First-principles data

| Compound | Symmetry | Theory | Calculated energy gap [eV] | observed |
|---|---|---|---|---|
| CdTiO3 | Pna21 | r2SCAN | 2.9 | CdTiO3 (Pnma): band gap = 2.8 eV (powder, diffuse reflectance) |